Calculated properties

VZr2NbSi4 in Pmmm by PBE -> average volume per atom 16.2 Å3/atom
C2Fe14Ga3Nd2 in C2/m by PBE -> average volume per atom 13.1 Å3/atom
Cd3SeTe2 in P-3m1, at a pressure of 4.5 GPa by PBE -> average volume per atom 25.3 Å3/atom
NaTmO2 in I41/amd, +3% biaxial strain in the (001) plane by MACE-MPA-0 (machine-learned potential) -> average volume per atom 13.8 Å3/atom
ordered Rb0.5Na0.5F in R-3m by SevenNet-0+D3(BJ) (machine-learned potential) -> average volume per atom 17.0 Å3/atom
S5Ta2 in P2/m, at a pressure of 3 GPa by MACE-MPA-0 (machine-learned potential) -> average volume per atom 23.7 Å3/atom
chalcopyrite silver indium selenide in I-42d by SevenNet-0 (machine-learned potential) -> average volume per atom 29.1 Å3/atom; vs experiment: volume = 27.27 Å³/atom (diffraction)
Ga4P3As in Amm2 by PBE -> average volume per atom 21.5 Å3/atom
ordered Mg0.5Cd0.5GeO2 in Pm by PBE -> average volume per atom 18.1 Å3/atom
Be2CLi2Te in P4mm, at a pressure of 15 GPa by PBE -> average volume per atom 10.9 Å3/atom
RuSiZr in P-62m, +3% equibiaxial strain in (11-20) by revTPSS -> average volume per atom 16.3 Å3/atom; vs experiment: unstrained RuSiZr (P-62m): volume = 15.78 Å³/atom (diffraction)
ordered Ta0.25Nb0.75Co2 in R3m, under uniaxial strain of -0.8% in the [0001] direction by SevenNet-l3i5 (machine-learned potential) -> average volume per atom 12.7 Å3/atom
thortveitite-type Cd2As2O7 in C2/m, -1.2% uniaxial strain along [001] by PBEsol -> average volume per atom 13.8 Å3/atom; vs experiment: unstrained Cd2As2O7 (C2/m): volume = 13.55 Å³/atom (293 K, diffraction)
ordered In0.5Ga0.5AlO3 in R3 by MACE-MPA-0 (machine-learned potential) -> average volume per atom 10.0 Å3/atom
BaCuF4 in Cmc21, under uniaxial strain of +2% in the [100] direction by PET-OMat-S (machine-learned potential) -> average volume per atom 15.2 Å3/atom; vs experiment: unstrained BaCuF4 (Cmc21): volume = 14.46 Å³/atom (diffraction)
CdZn3Te4 in P3m1 by PBE -> average volume per atom 31.2 Å3/atom
AlB5P6 in Amm2 by GFN1-xTB (tight binding) -> average volume per atom 17.6 Å3/atom
Co2Zn11 in I-43m by SevenNet-l3i5 (machine-learned potential) -> average volume per atom 13.9 Å3/atom; vs experiment: volume = 13.86 Å³/atom (296 K, diffraction)
RuPt in P4/mmm by WC -> average volume per atom 14.3 Å3/atom
orthorhombic tridymite (SiO2) in C2221, -0.75% biaxial strain in the (001) plane by PBEsol -> average volume per atom 15.2 Å3/atom; vs experiment: unstrained SiO2 (C2221): volume = 15.08 Å³/atom (diffraction)
B11 AgZr by MEAM (force field) -> average volume per atom 20.0 Å3/atom; vs experiment: volume = 19.85 Å³/atom (diffraction)
ORbSY in Pmm2 by r2SCAN -> average volume per atom 28.4 Å3/atom
MnNi2Zn in Pmmm by PBEsol -> average volume per atom 11.7 Å3/atom
CdIn2GeO6 in P-6m2, at 15 GPa by MACE-MPA-0 (machine-learned potential) -> average volume per atom 12.2 Å3/atom